| Crystal | Symmetry | System | experiment | Theory | Result |
|---|---|---|---|---|---|
| Ga6GeAs4Se5 | C2, monoclinic | - | - | r2SCAN+rVV10 | net magnetic moment μ 0.00 μ_B/atom |
| VAl | Fd-3m, cubic | - | - | r²SCAN | bulk modulus B0 112 GPa |
| K2Cu4Si3Te9 | Im-3, cubic | - | - | r2SCAN+rVV10 | rigidity modulus 8 GPa; Young's modulus E 20 GPa |
| Y4ZrN5 | I4/m | - | - | r2SCAN+rVV10 | rigidity modulus 142 GPa; Young's modulus E 341 GPa |
| Zr2TiGeO8 | I-42m, tetragonal | - | - | r²SCAN | piezoelectric d coefficient for hydrostatic loading 0.0 pC/N; largest shear piezoelectric strain constant 22.2 pC/N; maximum thickness-shear mode (TSM) coupling k² 9.1 % |
| cadmium sulphide | P63/mmc, hexagonal | (10-12) surface | - | r2SCAN+D4 | surface formation energy 0.48 J/m2 |
| Pb6TeO6F6 | R-3, rhombohedral | - | - | r²SCAN | net magnetic moment μ 0.00 μ_B/atom |
| TiS2 | R-3m | - | TiS2 (P-3m1): density 3.22 g/cm³ (approximate) | r2SCAN+D4 | density 3.08 g cm⁻³; decomposition energy (negative if stable) 8 meV/atom |
| Be3CoS4 | P3m1, trigonal | - | - | HSE | calculated band gap 2.34 eV |
| Cs4PrDy2BiSeS7 | R3m, rhombohedral | (11-20) surface | - | r²SCAN | surface formation energy 0.52 J/m2 |
| ThHg3 | P63/mmc, hexagonal | - | - | linear response in r2SCAN | EPC constant λ calculated with r2SCAN 0.48 |
| chalcopyrite silver gallium telluride | - | - | volume 29.51 Å³/atom (diffraction) | r²SCAN | V/N 30.7 A^3/atom |
| Li6SnGe | P4/mmm, tetragonal | spin-orbit: if heavy | - | Eliashberg theory (on r2SCAN's linear response, with PBEsol's spin-orbit correction) | superconducting critical temperature Tc (isotropic Migdal–Eliashberg, r2SCAN, with any spin–orbit coupling correction) 0.9 K; anisotropic Eliashberg Tc (r2SCAN, with any spin-orbit correction) 0.9 K; EPC constant λ (r2SCAN, SOC-corrected where applicable) 0.48; Allen-Dynes logarithmic average frequency ωln (r2SCAN, any SOC correction included) 16.3 meV; Sommerfeld coefficient γ (r2SCAN, SOC-corrected where applicable) 8.94 mJ/(mol K²); defect-free London length λL calculated with r2SCAN, including the spin-orbit correction if any 45 nm |
| platinum(IV) sulfide | Fd-3m, cubic | - | - | HSE | calculated Eg (direct) 2.22 eV |
| CuSc6S8 | Fm-3m | - | - | r2SCAN+rVV10 | net magnetic moment μ 0.00 μ_B/atom |
| PdPtCu6 | Fm-3m, cubic | - | - | r²SCAN | bulk modulus B0 180 GPa |